Calculated properties

Calculations on A15 Nb₃Os (+1% uniaxial strain along [001]) with DFT (PBE) yield an atomic volume of 17.2 Å³ per atom. In experiments on unstrained Nb3Os (Pm-3n), the volume is 16.79 Å³/atom (diffraction).

Calculations on ordered Hf₀.₇₅Zr₀.₂₅S₂ (space group P2/m) with WC (remark: doubtful: it includes the strain energy of another functional's geometry) yield an enthalpy of formation of -1.72 eV atom⁻¹.

With GLLB-SC, we obtain for ordered Ga₁.₅Al₀.₅O₃ (space group R3) (-3% biaxial strain in the (0001) plane) a theoretical band-gap energy of 5.71 eV. When Ga1.5Al0.5O3 (alloy, monoclinic beta, C2/m) is measured, the band gap is 5.15 eV (film, XPS energy loss onset).

With DFT (PBE), we obtain for SnVS4 (space group P-3m1) a magnetization M of 0.11 μB/atom.

Calculations on ZnF2 (space group Pbcn) with revPBE+D3(BJ) yield an atomic volume of 11.9 Å³ per atom. Experiment gives ZnF2 (P42/mnm) a volume of 11.55 Å³/atom (diffraction).

Calculations on Al1 F3 H2 O2 Pb1 (space group P1̄) (-1.2% biaxial strain in the (001) plane) with CHGNet 0.3.0 (machine-learned potential) yield an E_strain of 0.869 meV atom⁻¹ and a mean in-plane stress (negative in compression) of -1.023 GPa.

With DFT (r2SCAN), we obtain for 1T-FeCl2 (space group P-3m1) (-3% biaxial strain in the (0001) plane) a theoretical band-gap energy of 0.00 eV.

Calculations on cubic K₃ScF₆ with DFT (PBEsol) yield an atomic volume of 17.8 Å³ per atom.

Calculations on C1 Hf1 N1 V1 (space group P3m1) with DFT (PBEsol) (remark: doubtful) yield a N(E) within ~0.2 eV of E_F of 0.174 states/eV per atom.

Calculations on the bismuth iron aluminum oxide Bi₂FeAlO₆ (space group R3) with PET-OMat-S (machine-learned potential) yield a C44 of 47.70 GPa, a polycrystalline Poisson's ratio ν (Hill average) of 0.293, an aggregate compressional wave velocity V_P of 4.825 km/s, a polycrystalline transverse sound velocity of 2.609 km/s and a θ_D from elastic constants of 377.2 K.

Calculations on the strontium titanium ruthenium oxide Sr₂TiRuO₆ (space group P4/mmm) (+3.6% biaxial strain in the (100) plane, other dimensions held) with PET-OMat-S (machine-learned potential) yield an E_strain of 34.74 meV atom⁻¹ and a mean in-plane stress (negative in compression) of 11.47 GPa.

Calculations on intermetallic AuSn (space group P3m1) with revTPSS yield a N(E) within ~0.4 eV of E_F of 0.401 states/eV per atom.